LiF [Pm-3m, cubic], at 6 GPa by LAK → H − H_B1 313.5 meV per atom
SnGeO4 [P-3m1, trigonal], +1% biaxial strain in the (0001) plane by rVV10 (remark: doubtful) → c-axis lattice parameter 8.917 Å
Mo2Se3Te [P-3m1, trigonal], P-3m1 order with 24% unlike pairs by DFT (LDA) (remark: doubtful: it includes the strain energy of another functional's geometry) → ΔE relative to the P3m1 ordered structure (6% unlike pairs) 1.035 meV per atom
AlGa3O6 [R3, rhombohedral], +3% biaxial strain in the (0001) plane, other dimensions held by DFT-PBE → hole eff. mass (directional harmonic avg.) 1.665 m₀, energy relative to the unstrained structure 26.20 meV per atom, mean in-plane stress (negative in compression) 13.86 GPa
GeSi2O6 [C2, monoclinic], -1% biaxial strain in the (001) plane by rigid-ion Morse (force field) → average volume per atom 13.5 Å³/atom
GaP by DFT-PBE → average volume per atom 20.8 Å³/atom; vs expt.: volume 20.24 Å³/atom (diffraction)
Ge2Ga2O5 [P-3m1] by HSE06@PBE → calculated direct gap E_g,dir 1.871 eV
Sn3SSe5 [P3m1, trigonal] by PET-OMat-S+D3(BJ) (machine-learned potential) → E_form -0.40 eV per atom
HfSnS4 [Cmmm], -1.5% biaxial strain in the (001) plane by DFT-PBEsol → electronic DOS in a window of about ±0.2 eV centered on the Fermi energy 0.086 states/eV per atom, energy relative to the unstrained structure 4.278 meV per atom, mean in-plane stress (negative in compression) -1.960 GPa
Ga4AlN5 [R-3m, rhombohedral] by SevenNet-l3i5 (machine-learned potential) → bulk modulus K 220 GPa
Nb2S3Se [P3m1, trigonal] by DFT (r2SCAN) (remark: doubtful: it includes the strain energy of another functional's geometry) → E_form -1.11 eV per atom
BiFeO3 [R3m, rhombohedral], at 4 GPa by DFT-PBEsol → ΔV/V -4.761 %
Al3Ga3N4As2 [P3m1, trigonal] by PET-MAD-S 1.6 (machine-learned potential) → E_form -0.62 eV per atom
B2 NiSi by DFT-PBE → bulk modulus K 173 GPa; vs expt.: NiSi (Pnma): bulk modulus 165 GPa (powder, 300 K, synchrotron X-ray diffraction in a diamond anvil cell)
InGaAlP3 [Cm, monoclinic] by DFT-PBE → static dielectric constant ε_0 12.6
LaNbO4 [P-4m2, tetragonal], at 4 GPa by PW91 → calculated VBM–CBM gap 1.42 eV; vs expt.: LaNbO4 (C2/c): optical gap 4.35 eV (from a fit that allows for excitons, at an unstated temperature, by diffuse reflectance, on a powder)
FeC2N2O2 [C2/m, monoclinic] by rev-vdW-DF2 → first-shell ⟨d⟩ at the O site 1.235 Å
TlI, two-dimensional crystal, +6% biaxial strain in its plane by rev-vdW-DF2 → softest optical mode frequency at q = 0 (negative if unstable) 19.46 cm^-1
Sn3SeTe2 [C2/m, monoclinic], -1.6% uniaxial strain along [010] by PET-MAD-S 1.6 (machine-learned potential) → energy relative to the unstrained structure 0.911 meV per atom, stress along the uniaxial loading direction (positive for tension) -0.597 GPa
Hg2ZnSTe2 [Imm2, orthorhombic] by DFT-PBEsol → average volume per atom 29.0 Å³/atom
HfTa2Nb2C5 [R-3m, rhombohedral] by PET-MAD-S 1.6 (machine-learned potential) → softest optical mode frequency at q = 0 (negative if unstable) 79.88 cm^-1
HfZrNbN3 [Imm2, orthorhombic], +1.6% biaxial strain in the (001) plane by rev-vdW-DF2 → electronic DOS in a window of about ±0.2 eV centered on the Fermi energy 0.329 states/eV per atom, energy relative to the unstrained structure 8.785 meV per atom, mean in-plane stress (negative in compression) 7.618 GPa
Cd2Hg2Se3Te [Pm, monoclinic] by DFT-PBEsol → average volume per atom 29.9 Å³/atom
YScTa2O8 [P2, monoclinic], -0.8% biaxial strain in the (001) plane by DFT-PBE → hole eff. mass (directional harmonic avg.) 2.974 m₀